Calculated properties

Crystal, Symmetry, System, experimental value, Functional, Remark, Result
tetragonal BaLa3Ag4, "P4/mmm, tetragonal", "In on the Ag site, substitution level 1/16", -, HSE06, -, "near-Fermi-level density of states (DOS, window half-width ≈ 0.4 eV) 0.713 states/eV per atom"
Ga2MnWO8, Cmmm, "neutral O vacancy (next to 2 Ga and 1 W), 24-atom cell", -, N12, -, computed largest eigenvalue gap in the neighborhood of the Fermi level 0.647 eV; computed HOMO-LUMO gap 0.000 eV
Mg4Y5Zn, P4/mmm, -, -, HSE06, -, computed band gap E_g 0.00 eV
cubic TaMo2, "Fd-3m, cubic", -, -, BLYP, -, "near-Fermi-level density of states (DOS, window half-width ≈ 0.4 eV) 1.023 states/eV per atom"
tetragonal Nb5As4, "I4/m, tetragonal", "vanadium on the Nb site (12-fold site), substitution level 1/15", -, MACE-MPA-0 (machine-learned potential), -, substitution energy 0.40 eV
BaAg3In, -, "(100) film, about 8 Å thick, with Au for the outermost Ag", -, GGA-PBEsol, -, "near-Fermi-level density of states (DOS, window half-width ≈ 0.2 eV) 0.476 states/eV per atom"
AsP, -, "Si substituting for As in a sheet, 1 in 24", -, HSE06, -, computed largest eigenvalue gap in the neighborhood of the Fermi level 1.376 eV; computed HOMO-LUMO gap 0.000 eV
Ge5Si2C, Cmm2, "neutral Cu interstitial, 32-atom cell", -, r²SCAN, -, "near-Fermi-level density of states (DOS, window half-width ≈ 0.4 eV) 0.158 states/eV per atom"
triclinic Sc3In7, "P-1, triclinic", -, -, r2SCAN+SOC, -, "near-Fermi-level density of states (DOS, window half-width ≈ 0.4 eV) 0.492 states/eV per atom"
(110)-oriented beta-TaNO surface, "P2_1/c, monoclinic", film 10.5 angstroms in thickness, -, PET-OMat-S (machine-learned potential), -, surface energy 1.61 J/m²
trigonal Sc3Ag4Ge2, "P31m, trigonal", "neutral vacancy on the Ag sublattice (9-fold site), 27 atoms per supercell", -, HSEsol, -, "near-Fermi-level density of states (DOS, window half-width ≈ 0.4 eV) 0.399 states/eV per atom"
orthorhombic AgCNS, Pnnm, "W substituting for Ag, 1 in 8", "AgCNS (C2/c): band gap = 3.4 eV (powder, nanostructure, diffuse reflectance)", AM05, -, computed largest eigenvalue gap in the neighborhood of the Fermi level 1.184 eV
orthorhombic BaCaSn, "Pnma, orthorhombic", -, -, GGA-PBEsol, -, formation energy from the elements -0.72 eV/atom
(100)-oriented monoclinic Ca2Ni2Ge surface, "C2/c, monoclinic", film 8.9 angstroms in thickness, -, r2SCAN+rVV10, doubtful: it includes the strain energy of another functional's geometry, surface energy 1.10 J/m²
monoclinic CaIn2Te3S, "C2, monoclinic", -, -, PET-MAD-S 1.6+D3(BJ) (machine-learned potential), doubtful: the cell and its end members may not have kept one structure, "E_mix (ref. CaIn2Te4 and CaIn2S4, both I422) 31.88 meV/atom"
half-Heusler TiNiSb, -, "Cu on the Ni site, substitution level 1/8", -, r²SCAN, -, unit cell dimension a 5.926 angstrom; average of the 8 shortest interatomic distances from the doping site 2.599 angstrom; per-atom volume change ΔV/V_0 0.769 %
PtPdSi2, Pmc21, "Ge substituting for Si (next to 2 Pd, 4 Pt and 2 Si), 6.25% Ge", -, r²SCAN, -, unit cell dimension a 3.556 angstrom; lattice parameter b 6.043 angstrom; unit-cell edge length c 5.598 angstrom; average of the 8 shortest interatomic distances from the doping site 2.648 angstrom; per-atom volume change ΔV/V_0 0.583 %
SrZn3, Pmmn, "(100) surface, 8.6 Å film", -, HISS, -, E_vac − E_F 3.32 eV
monoclinic W3MoSSe7, "Cm, monoclinic", "neutral vacancy on the W sublattice (next to 6 Se), 24 atoms per supercell", -, HSE06+D3(BJ), -, computed largest eigenvalue gap in the neighborhood of the Fermi level 0.235 eV; computed HOMO-LUMO gap 0.156 eV
(100)-oriented orthorhombic LaCoAl surface, "Pbcm, orthorhombic", film 11.1 angstroms in thickness, -, vdW-DF3-opt1, -, E_vac − E_F 2.52 eV
(0001)-oriented rhombohedral La2Pd6B surface, "R-3m, rhombohedral", film 10.3 angstroms in thickness, -, HSE06, -, computed band gap E_g 0.00 eV
(001)-oriented monoclinic Rb2VSe5 surface, "C2, monoclinic", film 9.8 angstroms in thickness, -, r2SCAN+rVV10, not the ground state, CBM depth below vacuum 4.02 eV
1T-hafnium ditelluride, -, -, -, r2SCAN+D3(BJ)-ATM, -, "near-Fermi-level density of states (DOS, window half-width ≈ 0.4 eV) 0.192 states/eV per atom"
SrNbO3, I4/mcm, "neutral O vacancy (6-fold site), 40-atom cell", -, HSE06, -, "near-Fermi-level density of states (DOS, window half-width ≈ 0.4 eV) 0.247 states/eV per atom"